Al3PSb2 (space group Cm), Zn substituting for Al (next to 2 P and 2 Sb), 1 in 15 by PBEsol (remark: doubtful) → substitution energy 0.6 eV
CaPd₂As₂ (space group I4/mmm) by PET-OMat-S (machine-learned potential) → V/N 19 Å³ per atom
ordered Zr₀.₅Ti₀.₅Si₂ (space group Amm2) by PBEsol → V/N 15 Å³ per atom
rock-salt NiO, (001) face, 10.2 Å film by PBE (remark: doubtful) → mean density of states in a window of roughly ±0.2 eV centred on EF 1.019 states/eV per atom
AgZn₂InSe₄ (space group P1) by PBE → lattice constant a 4.173 angstrom, b-axis lattice constant 7.264 angstrom, lattice constant c 7.310 angstrom
TiSSe (space group P3m1) by LDA → mean density of states in a window of roughly ±0.2 eV centred on EF 0.268 states/eV per atom, mean Fermi speed 3.714 10⁵ m/s
GaAlO3 (space group R3c), (11-20) surface, 4.9 Å film by HSE06@PBE → calculated direct band gap 3.708 eV [observed: GaAlO3 (alloy, R-3c): band gap 6.45 eV (film, XPS energy-loss onset)]
Sr₂SnS₄ (space group Ama2) by HSE06@PBE → calculated largest gap near EF 3.551 eV, calculated E_gap (HOMO-LUMO) 3.551 eV
TlF-I, nanosheet, 1 layer by rev-vdW-DF2 → ionization potential 5.9 eV
wurtzite AlSb by MS2 → calculated direct band gap 1.456 eV [observed: AlSb (zincblende, F-43m): smallest direct gap 2.22 eV (298 K, electroreflectance)]
ordered PbS₀.₈Se₀.₂ (space group C2/m) by revTPSS (remark: doubtful) → orientationally averaged effective hole mass (harmonic average) 0.138 m_e
ordered NiGe₀.₅Si₀.₅ (space group P2₁/m), (001) face, 11.3 Å film by LDA (remark: doubtful: it includes the strain energy of another functional's geometry) → γ_surf 1.9 J/m^2
YIn₃, film, in (111) orientation,, about 11 Å thick, with Tl for the outermost In by PBEsol (remark: doubtful) → mean density of states in a window of roughly ±0.2 eV centred on EF 0.600 states/eV per atom
BP (space group P6₃/mmc), nanosheet, 2 layers by HSE06 (remark: doubtful: the k-points may have missed a band edge, or a crossing of bands) → ionization potential 5.5 eV
ordered AgAl₀.₅Ga₀.₅Se₂ (space group I4̄), neutral missing Se atom (V(Se)), 40-atom cell, from the pure elements by PBE → energy of formation 2.6 eV
3R-WS₂, nanosheet, 2 layers by PBE+D3(BJ) → mean distance to the closest neighbouring atom 2.409 angstrom, thickness between the outermost atoms 9.219 angstrom, average interlayer spacing 6.068 angstrom